Computed values

rhombohedral PbGeCSe (R3m), external pressure of 2 GPa / DFT-LDA / calculated energy band gap 0.30 eV
hexagonal Fe7Ni (P-6m2), -1% [0001] uniaxial strain / GGA-PBEsol / average volume per atom 9.9 Å³ per atom
orthorhombic VMoSi4 (F222), in the unit cell of TiMoSi4 / GGA-PBEsol / nearest-neighbor distance averaged over all atoms 2.508 Å / average V-site bond length (14 nearest neighbors) 2.790 Å
pyrite-type palladium diselenide, -2.4% [110] uniaxial strain / PET-OMAD-S (machine-learned potential) / average volume per atom 19.3 Å³ per atom; vs experimental value: unstrained PdSe2 (Pbca): volume 21.20 Å³/atom (diffraction)
Si2GeO6 (C222), +2% biaxial strain in the (001) plane / SevenNet-0+D3(BJ) (machine-learned potential) / average volume per atom 14.9 Å³ per atom
monoclinic barium bismuthate (C2/m) / AM05 / electronic DOS in a window of about ±0.2 eV centered on the Fermi energy 0.071 states/eV per atom
rhombohedral In2GaAlO6 (R3) / GGA-PBE / mh* (harmonic average over directions) 1.774 mₑ
stannite-type Cu2HgGeS4, in the unit cell of Cu2HgSnS4 / GGA-PBEsol / nearest-neighbor distance averaged over all atoms 2.349 Å / average Ge-site bond length (4 nearest neighbors) 2.306 Å
trigonal Zr4Al2CO (P-3m1) / GGA-PBEsol / average volume per atom 16.4 Å³ per atom
rhombohedral tribarium tungstate (Ba3WO6) (R-3), (0001) in-plane biaxial strain of +0.8% / GGA-PBEsol / average volume per atom 18.2 Å³ per atom
cubic perovskite calcium tin oxide (Pm-3m) / GGA-PBEsol / wavenumber of the lowest-lying optical phonon at the Brillouin zone centre (negative if imaginary) -143.0 cm^-1
NiInSn2 (P-6m2), on the lattice of AuInSn2 / r2SCAN meta-GGA / nearest-neighbor distance averaged over all atoms 2.778 Å / average Ni-site bond length (8 nearest neighbors) 2.744 Å
tetragonal TaNbRu2 (P4/mmm), (001) in-plane biaxial strain of +1.6% / rev-vdW-DF2 / electronic DOS in a window of about ±0.2 eV centered on the Fermi energy 0.914 states/eV per atom / Fermi-surface average of vF 3.643 10⁵ m/s
WMo3S8 (Pmm2) / rev-vdW-DF2 / calculated minimum direct energy gap 1.452 eV
trigonal Cd2SeTe (P3m1), (0001) in-plane biaxial strain of -1.6% / GGA-PBEsol (remark: without LO-TO splitting) / highest Γ-point phonon frequency 180 cm^-1
3R-MoSSe (R3m), +2% uniaxial strain along [11-20] / r2SCAN meta-GGA / mh* (harmonic average over directions) 0.684 mₑ